Simulation summary

| Compound | Space group | System | Functional | Computed electronic band gap [eV] | observed |
|---|---|---|---|---|---|
| monoclinic CdSbS2Br | C2/m | uniaxially strained by -1.5% along [100] | GGA-PBEsol | 1.53 | - |
| monoclinic Cd2Mg2Se3Te | Cm | +1.2% biaxial strain parallel to (001) | HSE06@PBE | 1.75 | - |
| wurtzite silicon carbide | - | +1.2% biaxial strain parallel to (10-10) | GW (G0W0@PBE) | 3.03 | unstrained SiC (2H, P63mc): band gap = 3.2 eV |
| monoclinic AlGa3N4 | Pm | -0.75% biaxial strain parallel to (001) | HSE06@PBE | 3.54 | AlGa3N4 (alloy, P63mc): band gap = 3.95 eV (film, 106 nm, 300 K, spectroscopic ellipsometry) |
| CaHgAs | P63/mmc | - | DFT-LDA | 0.00 | - |
| tetragonal Hf2Ba3Te7 | I4/mmm | - | DFT-LDA | 0.00 | - |
| rhombohedral TiZrBa2O6 | R-3m | lattice fixed to that of Pb2ZrTiO6 | GGA-PBEsol | 2.35 | unstrained TiZrBa2O6 (alloy, Pm-3m): band gap = 3.3 eV (diffuse reflectance) |
| Sn2Ge3Si3 | P3m1 | at 4 GPa | B3PW91 | 0.00 | - |